Crystal	Symmetry	Case	Theory	Remark	Mean atomic volume [A^3/atom]	expt.
Mg2Cd2S3Te	R3m	-	r²SCAN	-	26.5	-
Pb2Hg2Se3Te	P3m1	-	PET-OMat-S (machine-learned potential)	-	32.4	-
Co-Au-In-Sn compound Co2Au2In3Sn	Pmm2	-	PET-OMat-S (machine-learned potential)	-	19.4	-
samarium gold germanide SmAuGe	Cmc2_1	-	SevenNet-0 (machine-learned potential)	-	22.3	-
ytterbium arsenide YbAs	Fm-3m	-	MACE-MPA-0 (machine-learned potential)	-	26.8	volume = 23.12 Å³/atom (diffraction)
lead zinc sulfide PbZn4S5	I-4m2	-	r²SCAN	-	22.1	-
Ba-Ru-Ga compound BaRu2Ga5	Immm	-	GGA-PBEsol	-	19.2	-
zirconium aluminum carbide Zr3AlC	Pm-3m	-	GGA-PBEsol	-	18.0	-
Sc6MgZnN2	R32	-	r²SCAN	-	17.7	-
SrZrO3	Cmcm	-	r²SCAN	-	14.0	SrZrO3 (Pnma): volume = 13.79 Å³/atom (diffraction)
cesium cobalt selenide CsCo2Se2	I4/mmm	-	LDA	-	20.0	-
In3NAs2	P3m1	at 4 GPa	r²SCAN	-	22.7	-
GeSe3	P21/m	+0.8% biaxial strain in the (001) plane	r²SCAN+rVV10	-	24.9	-
nickel germanide NiGe	P2_13	-2% uniaxial deformation along [111]	GGA-PBEsol	-	12.6	unstrained NiGe (Pnma): volume = 13.40 Å³/atom (diffraction)
Ta-Ti-Mo-Pt compound Ta3TiMo2Pt2	I4mm	-	MACE-MPA-0 (machine-learned potential)	-	16.6	-
Pb3CdS2Se2	R3m	-0.75% biaxial strain in the (11-20) plane	GGA-PBEsol	-	25.2	-
Cr	Im-3m	under biaxial strain of -0.5% in the (001) plane	PET-MAD-S 1.6 (machine-learned potential)	-	11.3	unstrained Cr (Im-3m): volume = 11.99 Å³/atom (diffraction)
Zr3Se5Te	R3	under biaxial strain of -1.5% in the (0001) plane	r²SCAN+D3(BJ)	-	26.0	-
C2Cl4N3P	Cmcm	under biaxial strain of -1.5% in the (010) plane	HSE06+D3	-	20.1	-
ZrNbMo2Cr4C4	I4mm	-	r²SCAN	-	11.5	-
La6GeSb2	Amm2	-	r²SCAN	-	32.0	-
Sc2Mn2CSi2	C2/m	NSP calculation	GGA-PBEsol	-	13.6	-
alpha-Hg	R-3m	-	GGA-PBEsol	-	25.1	volume = 23.35 Å³/atom (diffraction)
PtCuO2	P2/m	-	GGA-PBEsol	-	11.8	-
ZnAs2Te	R3m	under biaxial strain of +1% in the (0001) plane	HSE06+D3	-	25.0	-
W-Fe compound W6Fe7	R-3m	-	PET-OMat-S (machine-learned potential)	-	13.0	-
Zn3BeN2O	P4/mmm	-	LAK	-	10.5	-
TiMo2SnS8	P2/m	at 4 GPa	r²SCAN+rVV10	-	18.1	-
ruthenium iridium oxide RuIrO4	Cmmm	+1% uniaxial deformation along [010]	rSCAN	-	10.6	-
Ag2FeCuP2O8	P-4	-	HSE06	doubtful: it relaxed to a cell whose proportions differ from the given one's by over 8%	14.1	-
ZrFeZn5	P4/mmm	-	PET-OMat-S (machine-learned potential)	-	16.4	-
C3H3N7S3	P-1	-	rev-vdW-DF2	-	13.5	-